Ca8BiPTe4Br2 (C222)
functional: HSE06
D_calc: 4.119 g/cm3
⟨dNN⟩: 3.032 Å
lattice constant a: 8.904 Å
b-axis length: 12.51 Å
unit-cell parameter c: 8.909 Å
average distance from the P site to its 6 nearest neighbors: 2.919 Å

C17H15NO4 (P1), (001) biaxial strain, ε = +2%
functional: rVV10
lattice constant a: 6.249 Å
b-axis length: 7.726 Å
unit-cell parameter c: 7.736 Å
D_calc: 1.426 g/cm3
⟨dNN⟩: 1.131 Å
shortest bond length from C to its first coordination sphere: 1.087 Å
measured: C17H15NO4 (P1): a = 6.472, b = 7.728, c = 7.996 Å (single crystal, 293.15 K, single-crystal X-ray diffraction, on the paper's own axes)

Al6NP4As (P3m1)
functional: r2SCAN
D_calc: 2.717 g/cm3
⟨dNN⟩: 2.257 Å
lattice constant a: 3.775 Å
unit-cell parameter c: 18.55 Å
mean first-shell distance at the Al site: 2.313 Å

PtGe4S2Te3 (Cm)
functional: PBEsol
formation energy per atom: -0.12 eV per atom